DFT results

La3LuSe6 (space group Pnnm, No. 58) by PBE => lattice parameter along the a axis 14.770 Å, lattice parameter b 17.812 Å, unit-cell parameter c 4.192 Å [lab value: a = 14.62, b = 17.574, c = 4.154 Å (193 K, diffraction, on the paper's own axes)]
LaPd2As2 (space group I4/mmm, No. 139) by PBE+D3 => atomic volume 19.1 Å^3/atom
La4Ni3O10 (space group Cmce) by r²SCAN+D3 => atomic volume 12.1 Å^3/atom [lab value: volume 12.16 Å³/atom (diffraction)]
CaWO4 (calcium tungstate) (space group I4_1/a, No. 88) by HSE06, corrected for spin-orbit coupling => computed lowest direct bandgap 5.79 eV